Computed values

* HfWTaC₃ [P3̄m1, #164], pressurized to 15 GPa: PET-MAD-S 1.6 (machine-learned potential) average volume per atom 11 Å3/atom
* PdAuAg₆ [P4/mmm, #123], -2% [001] uniaxial strain: EAM (force field) average volume per atom 17 Å3/atom
* 8H-ZnS, -1.5% [0001] uniaxial strain: PBE average volume per atom 20 Å3/atom; vs expt.: unstrained ZnS (8-layer polytype, P63mc): volume 19.71 Å³/atom (diffraction)
* BaCaTi₂O₆ [Amm2, #38], under biaxial strain of -0.5% in the (001) plane: r2SCAN average volume per atom 12 Å3/atom
* Sn4CuAu3 [P-3m1]: rSCAN average volume per atom 22 Å3/atom
* In₃Al₃N₄P₂ [P3m1, #156], pressurized to 9 GPa: MACE-MPA-0 (machine-learned potential) average volume per atom 15 Å3/atom
* InGaSb₂ [P3m1, #156], under biaxial strain of +1% in the (0001) plane: WC average volume per atom 33 Å3/atom
* Cs₃TaO₈ [I4̄2m, #121]: SevenNet-l3i5+D3(BJ) (machine-learned potential) average volume per atom 19 Å3/atom
* FeCoSi4 [R-3m]: MACE-MPA-0 (machine-learned potential) average volume per atom 13 Å3/atom
* GaAl₄As₅ [Cm, #8], -3% [001] uniaxial strain: GFN1-xTB (tight binding) average volume per atom 22 Å3/atom
* SnZrSe₃ [R3m, #160]: PBEsol average volume per atom 29 Å3/atom
* SnSi7Ge8 [Cm], +1.2% biaxial strain in the (100) plane: GFN1-xTB (tight binding) average volume per atom 24 Å3/atom